{"compound": "Mg4Se3Te", "space_group": "Cm, No. 8", "system": "+0.5% axial strain in the [010] direction", "method": "DFT (r2SCAN)", "elastic strain energy [meV atom⁻¹]": 0.098, "applied uniaxial stress (σ > 0 for tension) [GPa]": 0.224}
{"compound": "SiP (silicon monophosphide)", "space_group": "R-3m, No. 166", "method": "r2SCAN+rVV10", "average volume per atom [Å³ per atom]": 20.4, "experiment": "SiP (Cmc21): volume = 20.64 Å³/atom (293 K, diffraction)"}
{"compound": "BeCdSe2", "space_group": "Cm, No. 8", "system": "pressurized to 1.5 GPa", "method": "HSE12", "computed energy band gap [eV]": 2.84}
{"compound": "PbGe5", "space_group": "P3m1, No. 156", "method": "DFT (r2SCAN)", "formation energy from the elements [eV atom⁻¹]": 0.14}
{"compound": "NbPtAl2", "space_group": "P4/mmm, No. 123", "method": "r2SCAN-L", "formation energy from the elements [eV atom⁻¹]": -0.63}
{"compound": "CsTaO3 (caesium tantalate)", "space_group": "R-3, No. 148", "method": "MACE-MPA-0 (machine-learned potential)", "remark": "without LO-TO splitting", "highest-frequency Γ mode without LO–TO splitting [cm-1]": 724}
{"compound": "Mg2ZrO4", "space_group": "Imma, No. 74", "method": "vdW-DF3-opt2", "average volume per atom [Å³ per atom]": 11.9}
{"compound": "BaCu2TiS3Se", "space_group": "P1, No. 1", "method": "DFT (r2SCAN)", "average volume per atom [Å³ per atom]": 23.5}